Calculated properties

- ZnTe (space group F-43m): DFT-PBEsol atomic volume 27.9 Å³ per atom; vs measured: volume = 28.22 Å³/atom (diffraction)
- TaV2O6 (space group No. 1): r2SCAN+U atomic volume 11.4 Å³ per atom
- NaIn2Ga (space group No. 62): r2SCAN+rVV10 atomic volume 23.6 Å³ per atom
- arsenic selenide (As2Se3) (space group No. 12): r2SCAN+rVV10 atomic volume 24.2 Å³ per atom; vs measured: volume = 23.13 Å³/atom (diffraction)
- YCo3Ni2 (space group No. 191): DFT-r2SCAN atomic volume 13.6 Å³ per atom
- AgCrO4 (space group No. 2): r2SCAN+U atomic volume 14.1 Å³ per atom
- lead diselenide (PbSe2) (space group No. 227): DFT-r2SCAN atomic volume 29.8 Å³ per atom
- ZrSe5 (space group Cmcm): r2SCAN+D4 atomic volume 26.7 Å³ per atom